Simulation summary

With HSE06, we obtain for TiTe4 [P4/mcc] (remark: doubtful: it includes the strain energy of another functional's geometry) a formation energy per atom of -0.48 eV/atom.
Calculations on ZrSnSeTe3 [No. 156] with HSE06 yield a calculated band-gap energy of 0.00 eV.
With LDA, we obtain for FeNbF6 [Fm-3m] a D(E) averaged from about 0.2 eV below to about 0.2 eV above EF of 0.544 states/eV per atom, a spin polarization near the Fermi level of -99.99 % and a max. atomic spin moment ms of 3.530 μ_B.
Calculations on Li4Ta3NbO12 [Im-3m] with r2SCAN yield a formation energy per atom of -2.74 eV/atom.
Calculations on Zn2Ga2S5 [No. 164] with rVV10 yield a calculated lowest direct band-gap energy E_dir of 0.670 eV.
With r2SCAN, we obtain for Ga4PSb3 [No. 65] a formation energy per atom of 0.07 eV/atom.
Calculations on ScTaP [No. 129] with WC yield a D(E) averaged from about 0.2 eV below to about 0.2 eV above EF of 0.537 states/eV per atom.
With HISS, we obtain for NaLi5H4At2 [No. 21] a calculated band-gap energy of 4.29 eV.
With r2SCAN, we obtain for Al4P2AsSb [I-42m] a cell volume per atom of 23.1 Å³ per atom.
Calculations on Na2MnSnS4 [No. 82] with r2SCAN yield a cell volume per atom of 25.4 Å³ per atom.
With optB86b-vdW, we obtain for hcp Pt (remark: without LO-TO splitting) a highest phonon wavenumber at q = 0 (without LO–TO splitting) of 177 cm^-1.
Calculations on GeBi2Te4 [No. 166] (-1.5% [0001] uniaxial strain) with LDA (remark: without LO-TO splitting) yield a highest phonon wavenumber at q = 0 (without LO–TO splitting) of 152 cm^-1. When unstrained GeBi2Te4 (R-3m) is measured, the highest zone-centre phonon is 152 cm⁻¹ (single crystal, 300 K, Raman scattering).
Calculations on PtTiNb2S8 [No. 156] ((0001) biaxial strain, ε = +1.2%) with HSE06+D3(BJ) yield a cell volume per atom of 18.2 Å³ per atom.
Calculations on Cd4ZnGa [P4/mmm] with HSE12+SOC yield a cell volume per atom of 20.5 Å³ per atom.
Calculations on In5As3S2O [No. 25] with r2SCAN+D4 yield a hole conductivity effective mass (directional harmonic mean) of 0.270 m₀.
Calculations on ScTiAu2 [No. 51] with LDA (remark: doubtful: it includes the strain energy of another functional's geometry) yield a formation energy per atom of -0.61 eV/atom.
Calculations on KBiSTe [R3m] with PET-OMAD-S (machine-learned potential) yield a lowest Γ-point phonon frequency excluding acoustic modes (imaginary reported as negative) of 69.13 cm^-1.
With rigid-ion Morse (force field), we obtain for rock-salt SrO [No. 225] (-2.4% [111] uniaxial strain, lateral dimensions fixed) a strain energy Es of 3.535 meV atom⁻¹ and a σ (uniaxial, tension positive) of -2.791 GPa.
With r2SCAN, we obtain for In3Ga2AlSb6 [No. 156] a lowest Γ-point phonon frequency excluding acoustic modes (imaginary reported as negative) of 25.47 cm^-1, a lattice thermal conductivity (κxx + κyy + κzz)/3 at 300 K of 10.51 W/(m K), a κL (⊥ c, 300 K) of 12.18 W/(m K) and a directionally averaged lattice thermal conductivity at 300 K without isotope scattering of 10.62 W/(m K).
Calculations on La2CoNiS6 [No. 148] with HSE06 yield a D(E) averaged from about 0.2 eV below to about 0.2 eV above EF of 0.372 states/eV per atom.
Calculations on Ti2SSe2Te [No. 156] with HSE06+D3(BJ) yield a D(E) averaged from about 0.2 eV below to about 0.2 eV above EF of 0.228 states/eV per atom, an isotropic shear modulus μ (Hill approximation) of 34.38 GPa, an aggregate Young's modulus Y (VRH) of 82.66 GPa, a second-order elastic constant C11 of 126.4 GPa, a second-order elastic constant C12 of 27.42 GPa and a second-order elastic constant C13 of 16.48 GPa.
With MS0, we obtain for Ir2CuGa [No. 225] (fixed Ir2CuAl cell) a D(E) averaged from about 0.2 eV below to about 0.2 eV above EF of 0.974 states/eV per atom and a mean Fermi speed of 3.823 10⁵ m/s.
With r2SCAN, we obtain for InGa2AlP4 [No. 111] ((001) biaxial strain, ε = +1%) a calculated lowest direct band-gap energy E_dir of 1.636 eV.
With r2SCAN, we obtain for Si2N2O [Cmc21] (-1.5% biaxial strain in the (010) plane) (remark: without LO-TO splitting) a highest phonon wavenumber at q = 0 (without LO–TO splitting) of 1103 cm^-1.
With HSE03, we obtain for Rh2Cu3 [R-3m] (+0.5% biaxial strain in the (0001) plane) a D(E) averaged from about 0.2 eV below to about 0.2 eV above EF of 0.672 states/eV per atom, a strain energy Es of 0.698 meV atom⁻¹ and a half-trace of the in-plane stress tensor (compression negative) of 1.684 GPa.
With PBE0, we obtain for baddeleyite-type TiO2 [P21/c] a calculated lowest direct band-gap energy E_dir of 4.681 eV. As measured, TiO2 (anatase, I41/amd) has a smallest direct gap of 3.5 eV.
Calculations on TiFe2Co2Au [No. 44] ((001) biaxial strain, ε = +2%) with LDA (remark: doubtful) yield a magnetization M of 1.07 μB per atom.
Calculations on In2SnBi2 [C2/m] (+1% biaxial strain in the (100) plane, other dimensions held) with PBEsol (remark: without LO-TO splitting) yield a highest phonon wavenumber at q = 0 (without LO–TO splitting) of 107 cm^-1.
With PBEsol, we obtain for ZrTaAlC [No. 186] a formation energy per atom of -0.67 eV/atom.
With r2SCAN+D3(BJ)-ATM, we obtain for YInO3 [No. 8] (remark: doubtful: it includes the strain energy of another functional's geometry) a formation energy per atom of -2.83 eV/atom.
With r2SCAN+rVV10, we obtain for LaNiRuSn2 [I-4m2] a cell volume per atom of 21.3 Å³ per atom.
Calculations on HfTi2WN4 [No. 25] with r2SCAN yield a room-temperature resistivity of 53.9 μΩ cm.